Calculated properties

Crystal, Symmetry, System, Theory, Result, experiment
La3V5SnO14, C2, -, r²SCAN, largest single-site spin moment (m_max) 1.820 μB, -
Te-I, -, +1.5% uniaxial strain parallel to [11-20], LDA, cell volume per atom 32 Å^3/atom, unstrained Te (P3121): volume 34.00 Å³/atom (diffraction)
hexagonal Zn4InAlO7 (zinc indium aluminum oxide), P63/mmc, -, GGA-PBE, cell volume per atom 12 Å^3/atom, -
monoclinic Si5GeN8, Pm, -, GGA-PBEsol, formation enthalpy -1.0 eV per atom, -